Computed values

We ran vdW-DF-cx on SrHI3O9 (space group P21/c) and found that its lattice constant a is 7.007 Å, its lattice constant b is 15.892 Å, its lattice constant c is 7.278 Å and its cell angle β is 93.50 degrees.

When Eu3Fe5O12 (Ia-3d) is measured, the volume is 12.20 Å³/atom (diffraction). We ran HSE06 hybrid DFT on europium iron garnet (Eu$_3$Fe$_5$O$_{12}$) and found that its volume is 12.2 Å³/atom.